Crystal & Symmetry & System & observed & Method & Remark & Result \\
\hline
rock salt AgBr & Fm-3m, cubic & +0.5% biaxial strain in the (111) plane & unstrained AgBr (Fm-3m): highest zone-centre phonon 85 cm⁻¹ (25 K, far-infrared reflection) & PET-MAD-S 1.6+D3(BJ) (machine-learned potential) & without LO-TO splitting & highest zone-center phonon frequency 87 cm⁻¹ \\
Cd3SSeTe & P3m1, trigonal & on the lattice of Hg3SSeTe & - & DFT-PBE & - & bulk modulus 37 GPa \\
Mo2Co & Fm-3m, cubic & - & - & DFT (LDA) & not the ground state; doubtful: it includes the strain energy of another functional's geometry & formation energy 0.67 eV per atom \\
AlAsS2Se2 & P-4, tetragonal & -2% uniaxial strain along [110] & - & HSE06@PBE & - & calculated smallest direct gap 1.974 eV \\
MgSiN2 & P3m1 & - & MgSiN2 (Pna21): smallest direct gap 6.35 eV (film, optical transmittance) & PBEsol+D3 & - & calculated smallest direct gap 1.493 eV \\
AgAuTe & Cmcm, orthorhombic & -1.5% uniaxial strain along [001] & - & DFT-PBE & - & volume 26.2 Å³ per atom \\
Cd4SSeTe2 & P3m1 & -2% uniaxial strain along [0001] & - & optB88-vdW & - & energy relative to the unstrained cell 1.825 meV/atom; uniaxial stress, positive in tension -0.908 GPa \\
ZrCl3 & P63/mcm & +1.6% biaxial strain in the (0001) plane & unstrained ZrCl3 (C2/m): volume 40.84 Å³/atom (diffraction) & DFT (LDA) & - & volume 24.4 Å³ per atom \\
TaNbTiN3 & Amm2, orthorhombic & on the lattice of TaNbVN3 & - & DFT (r2SCAN) & - & density of states within about 0.2 eV of the Fermi level 0.468 states/eV per atom \\
ordered Ge0.25Si0.75 & P-4m2, tetragonal & -1.5% biaxial strain in the (100) plane & - & DFT-PBEsol & - & energy relative to the unstrained cell 5.769 meV/atom; mean in-plane stress, positive in tension -2.996 GPa \\
Mg2Pb3S4Se & Imm2, orthorhombic & +2% biaxial strain in the (001) plane & - & rev-vdW-DF2 & - & hole mass (harmonic mean over directions) 0.414 m_e \\
FePtNi2 & Pmm2 & +0.75% uniaxial strain along [100] & - & DFT-PBEsol & - & lattice constant a 3.709 Å; lattice constant b 3.679 Å; lattice constant c 10.56 Å; density 12.74 g/cm³; mean distance to the nearest neighbour 2.514 Å; shortest distance from Fe to its first shell of neighbours 2.444 Å \\
GeSiO4 & Cmmm & - & - & B3LYP & - & calculated band gap 5.40 eV \\
ReO3-type WO3 & - & - & WO3 (phase not stated): Debye temperature 380 K (1 to 55 K, calorimetric, heat capacity) & DFT-PBEsol & - & transverse speed of sound in a polycrystal 4.341 km/s; elastic Debye temperature 600.0 K \\
NaAlSi & P4/nmm, tetragonal & - & - & rev-vdW-DF2 & - & formation energy -0.11 eV per atom \\
zinc blende AlSb & - & - & static permittivity 11 (zincblende) & DFT-PBE & doubtful & static dielectric constant 13.5 \\
HfSnS4 & Imma, orthorhombic & - & - & DFT-PBEsol & - & calculated band gap 0.16 eV \\
BC2P & P222_1, orthorhombic & -3.6% uniaxial strain along [100] & - & SevenNet-0 (machine-learned potential) & doubtful: it relaxed to a cell whose proportions differ from the given one's by over 8% & energy relative to the unstrained cell 8.506 meV/atom; uniaxial stress, positive in tension -9.026 GPa \\
Zr3Cl4F2 & - & 2D sheet, -1.5% uniaxial strain in its plane, at right angles to a shortest lattice vector & - & DFT-PBEsol & - & mean distance to the nearest neighbour 2.383 Å; height between the outermost atoms 3.580 Å; shortest distance from Cl to its first shell of neighbours 2.568 Å; longest distance from Cl to its first shell of neighbours 2.587 Å; transverse strain in the plane 0.306 % \\
In2NAs & Pmn2_1, orthorhombic & +3.6% biaxial strain in the (001) plane & - & MACE-MPA-0 (machine-learned potential) & without LO-TO splitting & highest zone-center phonon frequency 453 cm⁻¹ \\
La4FeRu3Si4 & I-42m, tetragonal & - & - & SevenNet-l3i5 (machine-learned potential) & - & formation energy -0.75 eV per atom \\
ordered CdSe0.75Te0.25 & Pmm2, orthorhombic & - & - & DFT (LDA) & - & formation energy -0.48 eV per atom \\
FeAg & R-3m, rhombohedral & - & - & MACE-MPA-0 (machine-learned potential) & - & volume 15.1 Å³ per atom \\
ZrGeTe4 & Cmc2_1, orthorhombic & +1.5% shear strain between [100] and [001] & unstrained ZrGeTe4 (Cmc21): band gap 0.5 eV (photoresponse onset) & HSE06@PBE & - & calculated band gap 0.71 eV \\